First-principles data

compound; space group; method; remark; result; observed
tetragonal CdP2; -; r2SCAN+rVV10; -; formation enthalpy -0.2 eV per atom; -
CuNpS2; P21/c; r2SCAN; -; "calculated density 7.73 g/cm^3; E_hull (compound itself excluded from the hull) -19 meV per atom; cohesive energy E_c 5.01 eV per atom"; -
Cs2HgI4; P21/m; HSE06; -; "computed minimum direct band gap 2.82 eV; computed band gap with SOC 2.61 eV"; -
Ba2Sn3O8; #12; HSE06; -; computed minimum direct band gap 4.45 eV; -
Mg2PN3; #36; DD-RSH-CAM; -; computed band-gap energy 6.0 eV; band gap 5.0 eV (powder, diffuse reflectance)
Sr4Nb2O9; #176; HSE06; -; formation enthalpy -3.0 eV per atom; -
NbO(PO4); #9; r2SCAN; -; high-frequency dielectric constant ε_∞ (r2SCAN) 3.68; -
Rb3PdO2; #92; r2SCAN; -; "rigidity modulus 11 GPa; modulus of elasticity in tension 28 GPa"; -
chalcopyrite BeSiAs2; I-42d; HSEsol; -; magnetic moment 0.0 μB per atom; -
TiNb3N4; #221; r2SCAN, for the best-conducting or the mean polarisation; above a zero of ε1 at 3.53 eV that is too damped to count; lowest plasmon energy ħω_p (highest-conductivity or averaged polarization) 16.14 eV; -
chalcopyrite MgSiAs2; #122; a fit to the RPA's screening (on r2SCAN's bands); -; reciprocal screening length 1.17 Å⁻¹; -
B2 GdAu; -; r2SCAN; -; formation enthalpy -0.8 eV per atom; -